orthorhombic rubidium metaarsenite in Pbcm, No. 57
functional: r2SCAN+rVV10
cell volume per atom: 19 Å³/atom
measured: volume 19.13 Å³/atom (diffraction)

high-temperature Ir<sub>2</sub>LaSi<sub>2</sub>
functional: r2SCAN
cell volume per atom: 18 Å³/atom
measured: Ir2LaSi2 (I4/mmm): volume 17.18 Å³/atom (diffraction)

cubic NiTi<sub>2</sub> in Fd-3m, No. 227
functional: r2SCAN
cell volume per atom: 15 Å³/atom
measured: volume 15.11 Å³/atom (diffraction)

MnFe3Al4 in I4/mmm
functional: r2SCAN
cell volume per atom: 13 Å³/atom

monoclinic Rb<sub>3</sub>BS<sub>3</sub> in P2<sub>1</sub>/c, No. 14
functional: r2SCAN+rVV10
cell volume per atom: 29 Å³/atom
measured: volume 29.69 Å³/atom (diffraction)

tetragonal ordered Mg<sub>0.5</sub>Cd<sub>0.5</sub>SiP<sub>2</sub> in I-4, No. 82
functional: r2SCAN
cell volume per atom: 21 Å³/atom

half-Heusler IrZrAs in F-43m, No. 216
functional: r2SCAN
cell volume per atom: 19 Å³/atom

monoclinic Pd<sub>5</sub>Mg<sub>2</sub> in C2/c, No. 15
functional: r2SCAN
cell volume per atom: 15 Å³/atom

YAP (yttrium orthoaluminate)
functional: HSE06
cell volume per atom: 10 Å³/atom
measured: YAlO3 (P63/mmc): volume 12.34 Å³/atom (diffraction)

orthorhombic Pb<sub>3</sub>Ti<sub>5</sub> in Cmcm, No. 63
functional: r2SCAN
cell volume per atom: 20 Å³/atom

MgNi2O3 in I4/mmm
functional: r2SCAN
cell volume per atom: 9 Å³/atom

tetragonal Bi<sub>2</sub>CoTi<sub>4</sub> in I4/mcm, No. 140
functional: r2SCAN
cell volume per atom: 19 Å³/atom

Sc3ZnGa2 in P-3m1
functional: r2SCAN
cell volume per atom: 19 Å³/atom

Cu2ZnGeTeS3 in Cm
functional: r2SCAN
cell volume per atom: 20 Å³/atom

Ca2Fe7O11 in C2/m
functional: HSE06
cell volume per atom: 11 Å³/atom

monoclinic CuSc<sub>3</sub>Si<sub>3</sub> in C2/m, No. 12
functional: r2SCAN
cell volume per atom: 17 Å³/atom

tetragonal ordered MgSn<sub>0.5</sub>Ge<sub>0.5</sub>P<sub>2</sub> in I-4, No. 82
functional: r2SCAN
cell volume per atom: 24 Å³/atom

Zr5Mo in C2/m
functional: r2SCAN
cell volume per atom: 22 Å³/atom

Ba2CdRuO6 in Fm-3m
functional: r2SCAN
cell volume per atom: 14 Å³/atom

cubic CuNi<sub>4</sub>Sc in F-43m, No. 216
functional: r2SCAN
cell volume per atom: 12 Å³/atom

orthorhombic Ir<sub>13</sub>Ni<sub>3</sub> in Amm2, No. 38
functional: r2SCAN
cell volume per atom: 14 Å³/atom

orthorhombic GaNiLa<sub>2</sub> in Amm2, No. 38
functional: r2SCAN
cell volume per atom: 26 Å³/atom

TlGaTe2 in I4/mcm
functional: r2SCAN+rVV10
cell volume per atom: 31 Å³/atom
measured: volume 30.48 Å³/atom (diffraction)

monoclinic Sn<sub>3</sub>BaS<sub>4</sub> in Pm, No. 6
functional: r2SCAN
cell volume per atom: 27 Å³/atom